Simulation summary

- PtTaSe4 [P-3m1, No. 164], P-3m1 order with 50% unlike pairs: rev-vdW-DF2 E_form -0.48 eV atom⁻¹
- Sn2Hf2C3O [R-3m, No. 166], at 15 GPa: rev-vdW-DF2 mean density of states in a window of roughly ±0.2 eV centred on EF 0.315 states/eV per atom
- ZnCs2Si [Cmcm, No. 63]: PET-MAD-S 1.6 (machine-learned potential) (remark: without LO-TO splitting) highest Γ-point phonon frequency 351 cm-1
- CrMo4 [I4/m, No. 87]: AM05+SOC computed E_gap 0.00 eV
- TaK3Se4 [I-42m, No. 121]: hybrid DFT (HSE06) computed E_gap 3.32 eV
- C3S8 [P-1, No. 2], at 1 GPa: r2SCAN+D3(BJ) unit cell dimension a 4.201 Å, b lattice parameter 9.022 Å, c lattice constant 11.52 Å, density ρ 2.296 g/cc, average distance from each atom to its closest neighbor 1.742 Å [experimental value: C3S8 (P-1): a = 4.42, b = 9.136, c = 11.762 Å (X-ray diffraction, on the paper's own axes)]
- LiF2H [R-3m, No. 166]: DFT-PBEsol (remark: without LO-TO splitting) highest Γ-point phonon frequency 1904 cm-1
- TaWN2 [P-6m2], -3.6% biaxial strain in the (0001) plane, other dimensions held: PET-OMat-S (machine-learned potential) (remark: without LO-TO splitting) highest Γ-point phonon frequency 522 cm-1
- Hf2CAs [P6_3/mmc, No. 194], on the lattice of Hf2CSb: SevenNet-0 (machine-learned potential) compression modulus 93 GPa
- FeRe3Hf2 [R-3m, No. 166]: MACE-MPA-0 (machine-learned potential) min. optical phonon freq. at Γ (imag. as negative) 75.12 cm-1
- PbAgSeF [P4/nmm, No. 129], -1% biaxial strain in the (001) plane: DFT (r2SCAN) hole effective mass (harmonic mean over directions) 0.663 m0, strain-induced change in total energy 1.238 meV per atom, mean biaxial stress (tension positive) -0.902 GPa
- R-Nb2O5 [C2/m]: LAK computed E_gap 2.92 eV [experimental value: Nb2O5 (phase not stated): band gap = 3.41 eV]
- Co2Cu2Al3 [C2/m, No. 12]: DFT-PBEsol E_form -0.21 eV atom⁻¹
- BiSc2LiO6 [R3, No. 146], -1.5% biaxial strain in the (0001) plane: r2SCAN+rVV10+SOC electron band mass 0.77 m0
- MoMgN2 [P6_3mc, No. 186]: DFT (LDA) E_form -0.95 eV atom⁻¹
- MnCo2Fe9 [P4/mmm]: DFT (r2SCAN) (remark: doubtful: it relaxed to a cell whose proportions differ from the given one's by over 8%; without LO-TO splitting) highest Γ-point phonon frequency 339 cm-1